Simulation summary

AlB2-type thorium disilicide, V(Th)^0, cell size N_atoms = 24 by r2SCAN+SOC (remark: doubtful) => density of states N(E) averaged over approximately E_F ± 0.4 eV 0.564 states/eV per atom
Ga2SeS (Pm) by MACE-MPA-0+D3(BJ) (machine-learned potential) => volume per atom 23.3 Å^3/atom
B4Ti3 (C2/m), Al(B) (3-fold site), 1 out of 20 by DFT-r2SCAN => density of states N(E) averaged over approximately E_F ± 0.4 eV 0.361 states/eV per atom
Cs2IrO6Pd (P-3m1), Cs(i)^0, 30-atom host supercell, chemical potentials taken from the elemental phases by DFT-HSE06 (remark: not the ground state; doubtful: it includes the strain energy of another functional's geometry) => E_form 0.16 eV
Cu4Ga3O8Sc (P2/m), Cu(i)^0, 32-atom host supercell, chemical potentials taken from the elemental phases by r2SCAN+rVV10 (remark: doubtful: it includes the strain energy of another functional's geometry) => E_form 3.49 eV
ordered Sn0.2Ge0.6Si0.2 (Cm), P(Ge) (site 1 of 6), 1 out of 18 by vdW-DF3-opt2 (remark: doubtful: it includes the strain energy of another functional's geometry) => substitution energy 0.34 eV
I2PdSe6 (P-1), ultrathin sheet, 1 monolayer by PET-OMat-S+D3(BJ) (machine-learned potential) (remark: doubtful: it relaxed to a cell whose proportions differ from the given one's by over 8%) => E_f -0.07 eV/atom
SrZn2Al2 (I4/mmm), (100) surface, 8.4 Å film by DFT-r2SCAN => mean nearest-neighbour distance 2.697 Å, slab thickness between the outermost nuclei 6.431 Å, minimum atomic pair distance r_min 2.506 Å
CeAgAs2 (P4/nmm) by DFT-HSE06 => total magnetic moment per atom 0.22 μ_B/atom [experiment: CeAgAs2 (orthorhombic ordered variant of HfCuSi2 type, Pbcm): saturation moment per atom = 0.3 μB (single crystal, in a saturating field, 2 K, isothermal magnetisation)]
NiRhV6 (Pm-3) by LAK (remark: doubtful: it includes the strain energy of another functional's geometry) => E_f -0.20 eV/atom
CuK2O2 (I4/mmm) by DFT (LDA) (remark: doubtful: it includes the strain energy of another functional's geometry) => E_f -1.17 eV/atom
NbRh3Ti2(1 1 0) surface (P4/mmm), film 4.1 angstroms in thickness by HSEsol+SOC (remark: doubtful: it includes the strain energy of another functional's geometry) => specific surface energy 2.33 J/m²
ordered AlP0.5As0.25Sb0.25(11-20) surface (P3m1), film 6.0 angstroms in thickness by PBEsol+D3(BJ) => electron affinity (EA) 4.52 eV
1T-niobium disulphide by optB88-vdW => density of states N(E) averaged over approximately E_F ± 0.4 eV 0.543 states/eV per atom
CaLaPt4 (F-43m), Au(Pt), 1 out of 16 by DFT-r2SCAN => density of states N(E) averaged over approximately E_F ± 0.4 eV 0.526 states/eV per atom
Ge2Ti2W(1 0 0) surface (P4/mbm), film 13.2 angstroms in thickness by DFT-PBEsol => work function 4.30 eV
Au8Mg2Pd(0 0 1) surface (C2/m), film 12.4 angstroms in thickness by r2SCAN+rVV10 (remark: doubtful: it includes the strain energy of another functional's geometry) => specific surface energy 1.44 J/m²
Co3Ni (I4/mmm), (100) surface, 7.0 Å film by BLYP => density of states N(E) averaged over approximately E_F ± 0.2 eV 1.157 states/eV per atom, spin polarization near the Fermi level -73.75 %, maximum spin magnetic moment on a single atom 1.822 Bohr magnetons
RhBi4 (C2/m) by DFT-PBEsol => density of states N(E) averaged over approximately E_F ± 0.4 eV 0.534 states/eV per atom
Li2CdSiSe3Te (Cm) by MACE-MPA-0 (machine-learned potential) => volume per atom 26.2 Å^3/atom
N3RuTa2(10-10) surface (P-62m), film 17.7 angstroms in thickness by WC (remark: doubtful: it includes the strain energy of another functional's geometry) => specific surface energy 3.36 J/m²
Ba4AsP (P4/mmm) by MACE-MPA-0 (machine-learned potential) => E_f -0.82 eV/atom
Sc3RuCoAlGa3 (P-6) by r2SCAN+rVV10 (remark: doubtful: it includes the strain energy of another functional's geometry) => mixing enthalpy with respect to P-6 Sc3RuCoGa4 and P-6 Sc3RuCoAl4 33.85 meV per atom
MgSc3Ni8 (Cm), Cu substituting for Ni (site 1 of 4), 1 in 24 by SevenNet-0 (machine-learned potential) => substitution energy 0.24 eV